Computed values

- GdKO2 (R-3m): an estimate of Ce³⁺'s light (r²SCAN+U ΔSCF and a learned potential's force constants) Ce(III) luminescence Stokes shift (est.) 0.34 eV, predicted full width at half maximum of each of the two Ce³⁺ emission sub-bands at 300 K 252 meV
- LaLuB2O6 (Pmc2_1): an estimate of Ce³⁺'s light (r²SCAN+U ΔSCF and a learned potential's force constants) Ce(III) luminescence Stokes shift (est.) 0.68 eV, predicted full width at half maximum of each of the two Ce³⁺ emission sub-bands at 300 K 330 meV
- YLaS3 (Ibca): an estimate of Ce³⁺'s light (PBEsol ΔSCF and a learned potential's force constants) Ce(III) luminescence Stokes shift (est.) 0.26 eV, predicted full width at half maximum of each of the two Ce³⁺ emission sub-bands at 300 K 203 meV
- CuCa3Sr3Li8P3N12 (P2_1): an estimate of Ce³⁺'s light (r²SCAN+U ΔSCF and a learned potential's force constants) Ce(III) luminescence Stokes shift (est.) 0.45 eV, predicted full width at half maximum of each of the two Ce³⁺ emission sub-bands at 300 K 283 meV
- Al7La7BaLi16SiO32 (I-4): an estimate of Ce³⁺'s light (PBEsol ΔSCF and a learned potential's force constants) Ce(III) luminescence Stokes shift (est.) 0.20 eV, predicted full width at half maximum of each of the two Ce³⁺ emission sub-bands at 300 K 186 meV
- Sr-åkermanite (MgSr2Si2O7): an estimate of Ce³⁺'s light (r²SCAN+U ΔSCF and a learned potential's force constants) Ce(III) luminescence Stokes shift (est.) 0.19 eV, predicted full width at half maximum of each of the two Ce³⁺ emission sub-bands at 300 K 178 meV
- HfCaRb2O4 (P2/c): an estimate of Ce³⁺'s light (r²SCAN+U ΔSCF and a learned potential's force constants) Ce(III) luminescence Stokes shift (est.) 0.33 eV, predicted full width at half maximum of each of the two Ce³⁺ emission sub-bands at 300 K 243 meV
- Sc3Gd2Rb5O10 (C2/m): an estimate of Ce³⁺'s light (r²SCAN+U ΔSCF and a learned potential's force constants) Ce(III) luminescence Stokes shift (est.) 0.33 eV, predicted full width at half maximum of each of the two Ce³⁺ emission sub-bands at 300 K 255 meV
- AlGa3Sr4Li4N8 (Pm): an estimate of Ce³⁺'s light (r²SCAN+U ΔSCF and a learned potential's force constants) Ce(III) luminescence Stokes shift (est.) 0.27 eV, predicted full width at half maximum of each of the two Ce³⁺ emission sub-bands at 300 K 211 meV
- Rb5Ca2Y2TaO10 (C2/m): an estimate of Ce³⁺'s light (r²SCAN+U ΔSCF and a learned potential's force constants) Ce(III) luminescence Stokes shift (est.) 0.36 eV, predicted full width at half maximum of each of the two Ce³⁺ emission sub-bands at 300 K 257 meV
- BaY2SiO3N2 (I4cm): an estimate of Ce³⁺'s light (PBEsol ΔSCF and a learned potential's force constants) Ce(III) luminescence Stokes shift (est.) 0.27 eV, predicted full width at half maximum of each of the two Ce³⁺ emission sub-bands at 300 K 220 meV
- SrLi2SiO4 (Ama2): an estimate of Ce³⁺'s light (r²SCAN+U ΔSCF and a learned potential's force constants) Ce(III) luminescence Stokes shift (est.) 0.26 eV, predicted full width at half maximum of each of the two Ce³⁺ emission sub-bands at 300 K 209 meV
- Mg3BaGeN4 (P-1): an estimate of Ce³⁺'s light (r²SCAN+U ΔSCF and a learned potential's force constants) Ce(III) luminescence Stokes shift (est.) 0.14 eV, predicted full width at half maximum of each of the two Ce³⁺ emission sub-bands at 300 K 154 meV
- LuRbO2 (R-3m): an estimate of Ce³⁺'s light (r²SCAN+U ΔSCF and a learned potential's force constants) Ce(III) luminescence Stokes shift (est.) 0.32 eV, predicted full width at half maximum of each of the two Ce³⁺ emission sub-bands at 300 K 246 meV
- La4K5HO8 (P-1), site: La1: an estimate of Ce³⁺'s light (PBEsol ΔSCF and a learned potential's force constants) Ce(III) luminescence Stokes shift (est.) 0.39 eV, predicted full width at half maximum of each of the two Ce³⁺ emission sub-bands at 300 K 319 meV
- Ba4NaB3N6 (Im-3m): an estimate of Ce³⁺'s light (r²SCAN+U ΔSCF and a learned potential's force constants) Ce(III) luminescence Stokes shift (est.) 0.27 eV, predicted full width at half maximum of each of the two Ce³⁺ emission sub-bands at 300 K 212 meV